Simulation summary

| compound | symmetry | system | measured | theory | remark | result |
|---|---|---|---|---|---|---|
| rhombohedral KLuPt2 | R-3m | - | - | r2SCAN+rVV10 | - | bulk modulus K 31 GPa |
| orthorhombic Sr2Bi2O5 | Pnma | - | - | hybrid DFT (HSE06) | - | calculated bandgap energy 3.26 eV |
| monoclinic Li2ZrWN4 | Pc | - | - | DFT (r2SCAN) | - | low-frequency dielectric constant 15.6 |
| orthorhombic RbGeSbO5 | Pna2_1 | - | - | DFT (r2SCAN) | - | ΔE_f -1.83 eV atom⁻¹ |
| monoclinic Lu3O4F | C2/c | (100) surface | - | DFT (r2SCAN) | perhaps lowered by a distortion | specific surface energy 2.01 J m-2 |
| Sc6Fe16Ga7 | Fm-3m | - | - | DFT (r2SCAN) | - | shear modulus G 49 GPa; Young's modulus 130 GPa |
| monoclinic Si15As11 | P2/m | - | - | DFT (r2SCAN) | - | bulk modulus K 21 GPa |
| orthorhombic TiGeO4 | Pmn2_1 | - | - | hybrid DFT (HSE06) | - | calculated bandgap energy 3.31 eV |
| trigonal NaFe(SeO3)2 | P-3m1 | - | - | DFT (r2SCAN) | - | volume per atom 15.9 Å³/atom |
| Ta4N5 | I4/m | - | - | r2SCAN+rVV10 | - | ΔR between polarizations at 633 nm 15 points |
| MgGaTeIBr | R3m | - | - | r2SCAN+rVV10 | - | volume per atom 30.5 Å³/atom |
| OsO2 | P42/mnm | - | volume 10.75 Å³/atom (diffraction) | hybrid DFT (HSE06) | - | volume per atom 10.7 Å³/atom |